Simulation summary

[HSE] SrMn₂Cl₆ (space group P-31m): elastic stiffness constant C33 = 41.89 GPa, elastic stiffness constant C44 = 17.03 GPa, largest atomic spin magnetic moment = 4.631 μB, isotropic Poisson ratio (VRH) = 0.325, longitudinal sound speed in the polycrystalline material = 4.281 km/s, isotropic aggregate VS = 2.178 km/s
[r²SCAN] β-Ge3N4 (space group P63/m): ρ = 5.256 g cm⁻³, mean nearest-neighbour (NN) spacing = 1.836 Å, lattice parameter along the a axis = 8.051 Å, cell parameter along the c axis = 3.083 Å, Ge-site bond length averaged over the 4 nearest neighbours = 1.839 Å; vs experiment: a = 8.032 Å (powder diffraction); Ge3N4 (phase not stated): density = 5.25 g/cm³ (300 K)
[LDA] ZrS3 (space group P21/m): average volume per atom = 19 Å3/atom
[GGA-PBEsol] Cd3S2Se (space group P31m): lowest optical phonon frequency at Γ (imaginary shown as negative) = 38.37 cm-1, lattice thermal conductivity at 300 K, averaged over x, y and z = 8.066 W m-1 K-1, κ_lat ⊥ c at 300 K = 7.765 W m-1 K-1, c-axis lattice thermal conductivity at 300 K = 8.666 W m-1 K-1, orientation-averaged phonon thermal conductivity at 300 K for isotopically pure material = 8.284 W m-1 K-1
[HSE] Sn₂GeSi₅ (space group P3m1), -0.8% biaxial strain in the (0001) plane (remark: without LO-TO splitting): highest Γ-point phonon frequency = 472 cm-1
[HSE] Al₅AsSb₄ (space group R3m), +2.25% shear strain between [0001] and [11-20] (remark: without LO-TO splitting): highest Γ-point phonon frequency = 363 cm-1
[optB88-vdW] Nb3V2Cr (space group Cmmm), +3.6% biaxial strain in the (001) plane: D(E) averaged from about 0.2 eV below to about 0.2 eV above EF = 1.405 states/eV per atom
[MACE-MPA-0 (machine-learned potential)] Mg₂Zn₂STe₃ (space group Pmm2), on the lattice of Mg2Cd2STe3: lowest optical phonon frequency at Γ (imaginary shown as negative) = -45.07 cm-1
[HSE] TiIrGa₅ (space group P4/mmm) (remark: without LO-TO splitting): highest Γ-point phonon frequency = 254 cm-1
[r²SCAN] Rb2AgBr3Cl (space group Amm2): calculated band gap = 0.0 eV
[OFR2] MgNiO₂ (space group I4₁/amd), +2% biaxial strain in the (001) plane (remark: not the ground state): magnetic moment = 0.5 μ_B/atom
[HSE] Nb2Ta3 (space group C2/m), on the lattice of Nb2Mo3: lowest optical phonon frequency at Γ (imaginary shown as negative) = 79.31 cm-1
[PET-MAD-S 1.6 (machine-learned potential)] Cs3In2I5 (space group C2/m): bulk modulus = 10 GPa
[GGA-PBEsol] Hf3Mo (space group Immm): isotropic aggregate VS = 2.112 km/s, Debye temperature from elastic constants = 259.9 K
[rev-vdW-DF2] FeBe3 (space group P4/mmm), +1.6% uniaxial strain along [110], other dimensions held (remark: not the ground state): D(E) averaged from about 0.4 eV below to about 0.4 eV above EF = 0.546 states/eV per atom, largest atomic spin magnetic moment = 1.038 μB, strain energy = 2.262 meV/atom, uniaxial stress (tension positive) = 5.096 GPa
[GGA-PBEsol] LaInSe₂ (space group Pmn2₁): harmonic mean of the directional hole effective masses = 0.266 m₀, G_Hill = 31.56 GPa, E_VRH = 80.24 GPa, isotropic Poisson ratio (VRH) = 0.271, longitudinal sound speed in the polycrystalline material = 3.899 km/s
[vdW-DF3-opt1] TiRhPdCu (space group Pmmm): D(E) averaged from about 0.2 eV below to about 0.2 eV above EF = 0.252 states/eV per atom, average electron speed at the Fermi level = 3.393 10⁵ m/s
[r²SCAN] Li₅PS (space group P4/mmm), -0.8% uniaxial strain along [001]: calculated minimum vertical band gap = 2.517 eV
[SevenNet-l3i5 (machine-learned potential)] Mn₂CoGa (space group F-43m), +0.8% biaxial strain in the (111) plane (remark: without LO-TO splitting): highest Γ-point phonon frequency = 219 cm-1
[r²SCAN+D3(BJ)] gamma-H4NBr (space group P4/nmm), +0.75% uniaxial strain along [100]: average volume per atom = 11 Å3/atom; vs experiment: unstrained H4NBr (P4/nmm): volume = 11.70 Å³/atom (diffraction)
[r²SCAN] CsTl₂InBr₄ (space group P2/m): lowest optical phonon frequency at Γ (imaginary shown as negative) = -38.52 cm-1, relative permittivity εr (electronic contribution, averaged over directions) = 4.005, mean long-wavelength refractive index = 2.001
[MACE-MPA-0 (machine-learned potential)] Sc₃CoAl₃Si₂ (space group P-62m): lowest optical phonon frequency at Γ (imaginary shown as negative) = 149.9 cm-1
[GGA-PBEsol] Mn₂RhB₂ (space group Cmmm): magnetic moment = 0.8 μ_B/atom
[r²SCAN] Nb₂Ru₂CN₂ (space group Imm2): ρ = 8.987 g cm⁻³, mean nearest-neighbour (NN) spacing = 2.100 Å, lattice parameter along the a axis = 4.297 Å, lattice constant b = 4.364 Å, cell parameter along the c axis = 8.434 Å, average Ru-site bond length (first coordination sphere) = 2.157 Å
[r²SCAN] Cd₂Hg₂ZnSe₅ (space group Cm) (remark: without LO-TO splitting): highest Γ-point phonon frequency = 206 cm-1
[GFN1-xTB (tight binding)] GaAl4P2As3 (space group I-4m2), +0.75% uniaxial strain along [110]: strain energy = 0.218 meV/atom, uniaxial stress (tension positive) = 0.438 GPa
[optB88-vdW] ZrTe (zirconium monotelluride) (space group P4/nmm): average volume per atom = 27 Å3/atom; vs experiment: ZrTe (P-6m2): volume = 23.63 Å³/atom (diffraction)
[AM05] BaAuIn₃ (space group I4mm): average volume per atom = 27 Å3/atom
[SCAN+rVV10] CsNaOsO₄ (space group I-4): average volume per atom = 23 Å3/atom
[PET-OMat-S (machine-learned potential)] Zr₃Bi₂ (space group R-3m): G_Hill = 30.10 GPa, E_VRH = 79.63 GPa, elastic stiffness constant C11 = 116.0 GPa, elastic stiffness constant C12 = 57.93 GPa, elastic stiffness constant C13 = 54.46 GPa, elastic stiffness constant C33 = 109.2 GPa
[PET-OMat-S (machine-learned potential)] Ca₂IrGaN (space group P4/mmm): E_f = -0.6 eV per atom
[r²SCAN] Cu2InGa (space group P4/mmm), on the lattice of Ir2InGa: D(E) averaged from about 0.2 eV below to about 0.2 eV above EF = 0.326 states/eV per atom, average electron speed at the Fermi level = 10.47 10⁵ m/s, orientationally averaged unscreened plasma frequency = 8.945 eV, unscreened plasma energy in the basal plane = 8.623 eV, ωp ∥ c = 9.557 eV, ρ0λ averaged over transport directions = 7.988 10⁻¹⁶ Ω m²